compound & symmetry & theory & average volume per atom [A^3/atom] & measured \\
\hline
SnMnO$_{4}$ & Pbcn & r2SCAN+rVV10 & 10.4 & - \\
SnInPt$_{2}$NiHf$_{3}$Sb & Imm2 & DFT-PBEsol & 20.2 & - \\
Y$_{3}$La$_{5}$O$_{12}$ & P3m1 & hybrid DFT (HSE06) & 15.3 & - \\
Cu$_{3}$TlO$_{2}$ & R-3m & r2SCAN+U+rVV10 & 16.3 & - \\
GaZnCd$_{2}$SbTe$_{3}$ & Pmn2$_{1}$ & r2SCAN+rVV10 & 31.3 & - \\
Zn8Ga2O11 & P-3m1 & DFT (r2SCAN) & 10.3 & - \\
dibarium nitride & P6$_{3}$mc & optB86b-vdW & 33.8 & Ba2N (R-3m): volume 35.03 Å³/atom (293 K, diffraction) \\
WIn$_{18}$N$_{20}$ & P2$_{1}$/m & DFT (r2SCAN) & 15.8 & - \\
BC2N & Cm & DFT (r2SCAN) & 9.2 & - \\
VKO$_{2}$ & C2/m & r2SCAN+U & 12.4 & - \\
Co3NiIr2 & C2/m & DFT (r2SCAN) & 12.2 & - \\
Pd$_{8}$Ir$_{2}$Co$_{5}$ & P-1 & DFT (r2SCAN) & 13.7 & - \\
lithium indium oxide & C2/m & DFT (r2SCAN) & 10.9 & - \\
Os$_{3}$YNaSi$_{3}$ & P4/nmm & DFT (r2SCAN) & 17.7 & - \\
AlLi$_{3}$Sb$_{2}$ & I-42d & DFT (r2SCAN) & 22.4 & - \\
TaSrNaKO$_{4}$F & P2$_{1}$/c & DFT (r2SCAN) & 17.2 & - \\
Zr$_{2}$PbGeO$_{8}$ & I-42m & DFT (r2SCAN) & 11.4 & - \\
LiTi2CO2 & P63/mmc & DFT (r2SCAN) & 9.6 & - \\
Mn$_{3}$Ge & I4mm & DFT (r2SCAN) & 13.8 & - \\
Sn$_{2}$Ta$_{3}$Hf$_{4}$C$_{6}$ & P-3m1 & DFT (r2SCAN) & 13.9 & - \\
BaK$_{2}$ & P6$_{3}$/mmc & r2SCAN+rVV10 & 71.4 & - \\
Ba1 O2 Pt1 & Pnma & DFT (r2SCAN) & 19.4 & - \\
Cs$_{8}$As$_{2}$Se$_{7}$ & P-1 & r2SCAN+rVV10 & 41.4 & - \\
CoFeAs$_{4}$ & P2/m & DFT (r2SCAN) & 15.3 & - \\
Bi$_{10}$Hg$_{4}$Pt$_{9}$Pd$_{4}$ & P-1 & r2SCAN+rVV10 & 21.8 & - \\
Na2MgHfTe4 & P2/m & DFT (r2SCAN) & 28.9 & - \\
bismuthinite (bismuth sulfide) & - & r2SCAN+D4 & 25.3 & volume 24.91 Å³/atom (diffraction) \\
SbO$_{2}$F & P2$_{1}$/c & r2SCAN+rVV10 & 12.1 & - \\
MgCd2ZnTe4 & I-4 & DFT (r2SCAN) & 33.1 & - \\
B2 OsTi & - & DFT (r2SCAN) & 14.6 & volume 14.61 Å³/atom (diffraction) \\
Be$_{2}$Au$_{4}$O$_{8}$H$_{3}$F$_{3}$ & P2$_{1}$/m & r2SCAN+rVV10 & 10.7 & - \\
Hf$_{2}$Ba$_{3}$K$_{2}$O$_{5}$ClF$_{5}$ & P4/nmm & r2SCAN+rVV10 & 17.2 & - \\